Computed values

According to r²SCAN, the (1 0 2) face of ordered AgIn0.5Ga0.5S2 in I-4, No. 82 (Ag2InGaS3 termination above S, from the bulk band edges) has an IP of 6.03 eV. At the r²SCAN level, the (3 1 1) face of ZrAuIn in F-43m, No. 216 (Au termination above Zr, from the bulk band edges) shows an IP of 4.04 eV. According to HSE, the (10-11) face of ferroelectric BaAl2O4 (3 O termination above Al, from the bulk band edges) has an IP of 6.82 eV. At the HSE level, the (1 1 1) face of C12H8Hg2I4N6 in P-1, No. 2 (I (out of C2N2I) termination above I, from the bulk band edges) shows an IP of 7.22 eV. At the HSE level, the (10-12) face of ScAl3C3 in P63/mmc, No. 194 (a half layer of C termination above Al, from the bulk band edges) shows an IP of 4.54 eV. At the HSE level, the (11-20) surface of In2(CN2)3 in R-3c (ending in CN4 over 2 C, from the bulk band edges) shows an IP of 7.77 eV. According to HSE, the (10-10) surface of BiHfSbO6 in P-31c (ending in Sb (out of HfSb) over half a plane of O, half a plane of O, Hf (out of HfSb) and Bi2O4, from the bulk band edges) has an IP of 6.32 eV. At the HSE level, the (1 1 0) face of RbInS2 in C2/c, No. 15 (In termination above 2 S and S, from the bulk band edges) shows an IP of 6.02 eV. According to r²SCAN, the (1 0 0) face of SrGe2B2O8 in Pnma, No. 62 (O (out of 3 O) termination above 2 B, 2 O (out of 3 O) and 2 O, from the bulk band edges) has an IP of 7.15 eV. At the r²SCAN level, the (10-11) face of trigonal LaF3 (F termination above a half layer of F, a half layer of F and La, from the bulk band edges) shows an IP of 8.84 eV. Experiment gives LaF3 (P-3c1) an ionisation energy of 11.7 eV (film, ultraviolet photoemission threshold). According to r2SCAN+rVV10, the (1 0 0) face of CsGaCl4 in Pnma, No. 62 (Cl termination above Cs, from the bulk band edges) has an IP of 7.43 eV. According to r²SCAN, the (10-11) face of BaCu2SnS4 in P3121, No. 152 (a half layer of Ba termination above S, from the bulk band edges) has an IP of 3.81 eV. According to r2SCAN+rVV10, the (101) surface of Rb2C6O4Br2·2H2O in P21/c (ending in Br over half a plane of H and O, from the bulk band edges) has an IP of 5.08 eV. At the r²SCAN level, the (1 1 0) face of ordered ZnSn0.5Ge0.5N2 in I-4, No. 82 (ZnGeN2 termination above N, from the bulk band edges) shows an IP of 6.19 eV. At the r²SCAN level, the (0 1 0) face of YBiO4 in P2/c, No. 13 (2 O termination above Y, from the bulk band edges) shows an IP of 7.86 eV. According to r2SCAN+rVV10, the (10-10) face of ordered Mg0.8Cd0.2Te in P3m1, No. 156 (Mg3Cd2Te5 termination above Mg5Te5, from the bulk band edges) has an IP of 5.86 eV. At the r²SCAN level, the (1 0 3) face of Ca4P2O in I4/mmm, No. 139 (a half layer of Ca termination above P, from the bulk band edges) shows an IP of 2.22 eV. According to r2SCAN+rVV10, the (1 0 3) face of Cu2BeGeTe4 in I-4, No. 82 (Te termination above Cu, Te and Ge, from the bulk band edges) has an IP of 5.16 eV. At the r2SCAN+rVV10 level, the (1 0 -3) face of C14H10Li2O6 in P21/c, No. 14 (H (out of C2H2O) termination above H (out of C2H2), C (out of C2H2O4), a half layer of C2H2, C, O (out of C2H2O), LiC, C2H2 (out of C2H2O), C4H4O4 (out of C6H6O4), C, C2HO (out of C2H2O) and LiC, from the bulk band edges) shows an IP of 5.15 eV. At the r2SCAN+rVV10 level, the (0001) surface of W3Se2S4 in P3m1 (ending in Se over W, Se and S, from the bulk band edges) shows an IP of 5.21 eV. At the r2SCAN+rVV10 level, the (1 0 -1) face of β-K2Hg3Ge2S8 (2 S termination above 2 S and Ge, from the bulk band edges) shows an IP of 5.75 eV. According to HSE, the (1 0 0) face of Ag(AsF6)2 in P-1, No. 2 (F termination above 2 F, from the bulk band edges) has an IP of 11.54 eV. At the r²SCAN level, the (1 1 1) face of Rb2SiF6 in Fm-3m, No. 225 (Rb termination above 3 F, from the bulk band edges) shows an IP of 8.11 eV. At the r2SCAN+rVV10 level, the (1 -1 0) face of AgP15 in P-1, No. 2 (AgP3 termination above 2 P, from the bulk band edges) shows an IP of 5.15 eV. At the r2SCAN+rVV10 level, the (0 0 1) face of ordered Mg0.25Cd0.5Zn0.25Se in I-4, No. 82 (a half layer of CdZn termination above 2 Se, from the bulk band edges) shows an IP of 6.47 eV. At the HSE level, the (1 1 0) face of CaMgGe2O6 in C2/c, No. 15 (O termination above Ca, from the bulk band edges) shows an IP of 7.33 eV. At the r2SCAN+rVV10 level, the (102) surface of Ag2HgI4 in I-4 (ending in I over Ag2HgI2, from the bulk band edges) shows an IP of 6.16 eV. According to HSE, the (0 0 1) face of AgFeV2O7 in P-1, No. 2 (O termination above Ag, from the bulk band edges) has an IP of 7.72 eV. According to r2SCAN+rVV10, the (0 0 1) face of AgCu2TaSe4 in P-42m, No. 111 (a half layer of Ag termination above 2 Se, from the bulk band edges) has an IP of 4.36 eV. At the HSE level, the (0 1 0) face of Mn(SO4)2 in C2/m, No. 12 (2 O termination above MnS2O4, from the bulk band edges) shows an IP of 9.69 eV. At the HSE level, the (3 0 1) face of Zn2SiO4 in I-42m, No. 121 (O (out of ZnO) termination above a half layer of O, Zn (out of ZnO) and Si, from the bulk band edges) shows an IP of 9.35 eV. According to HSE, the (11-20) face of ordered Cd0.8Zn0.2Te in R3m, No. 160 (Cd4ZnTe5 termination above Cd4ZnTe5, from the bulk band edges) has an IP of 5.67 eV.